Ir$_{5}$Re in No. 65, biaxial ε$_{∥}$ = -1.5%, (001) plane | HSE06 | density of states within about 0.2 eV of the Fermi energy 0.554 states/eV per atom | strain energy 15.08 meV/atom | average in-plane stress (tensile positive) -11.82 GPa
Cu$_{3}$P (copper(I) phosphide) in No. 182 | SG4 | density of states within about 0.2 eV of the Fermi energy 0.371 states/eV per atom
BiSr$_{2}$Br$_{2}$ in No. 139 | HSE06 (remark: doubtful) | density of states within about 0.2 eV of the Fermi energy 0.245 states/eV per atom
GaGeSb$_{2}$ in No. 166 | LDA | density of states within about 0.2 eV of the Fermi energy 0.490 states/eV per atom | average band velocity magnitude at E$_{F}$ 11.37 10⁵ m/s
AlRh$_{2}$Nb in No. 123 | WC+SOC | density of states within about 0.2 eV of the Fermi energy 0.549 states/eV per atom | average band velocity magnitude at E$_{F}$ 5.615 10⁵ m/s
PtTiS$_{3}$Te in No. 156 | rVV10 | density of states within about 0.2 eV of the Fermi energy 0.301 states/eV per atom | Voigt–Reuss–Hill shear modulus 22.05 GPa | Young's modulus (Voigt–Reuss–Hill average) 56.36 GPa | elastic tensor component C$_{11}$ 125.3 GPa | elastic tensor component C$_{12}$ 39.55 GPa | elastic tensor component C$_{13}$ 18.91 GPa
CoCu$_{2}$Ba$_{2}$O$_{2}$S$_{2}$ in No. 139 | PBEsol | density of states within about 0.2 eV of the Fermi energy 0.361 states/eV per atom | spin polarisation of the electronic states near the Fermi level -55.33 % | highest spin moment of any atom 1.801 Bohr magnetons [lab value: ordered moment 4.5 μB (for Co, 5 K, powder neutron diffraction)]
RhWV$_{2}$ in No. 123 | rSCAN | density of states within about 0.2 eV of the Fermi energy 1.077 states/eV per atom
In$_{4}$GaAsBi$_{4}$ in No. 44, with the lattice vectors of In$_{4}$GaAsSb$_{4}$ | PBEsol | density of states within about 0.2 eV of the Fermi energy 0.077 states/eV per atom
GaCuMg$_{4}$ in No. 97, biaxial ε$_{∥}$ = -1.5%, (100) plane | r2SCAN | density of states within about 0.2 eV of the Fermi energy 0.357 states/eV per atom | average in-plane stress (tensile positive) -0.880 GPa
TaPt2S3Se3 in P3m1 | HSE06+D3(BJ) | density of states within about 0.2 eV of the Fermi energy 0.202 states/eV per atom | Voigt–Reuss–Hill shear modulus 39.36 GPa | Young's modulus (Voigt–Reuss–Hill average) 96.70 GPa | elastic tensor component C$_{11}$ 188.3 GPa | elastic tensor component C$_{12}$ 58.71 GPa | elastic tensor component C$_{13}$ 33.03 GPa
TaHfC$_{2}$ in No. 166 | r²SCAN+SOC | density of states within about 0.2 eV of the Fermi energy 0.267 states/eV per atom | average band velocity magnitude at E$_{F}$ 7.780 10⁵ m/s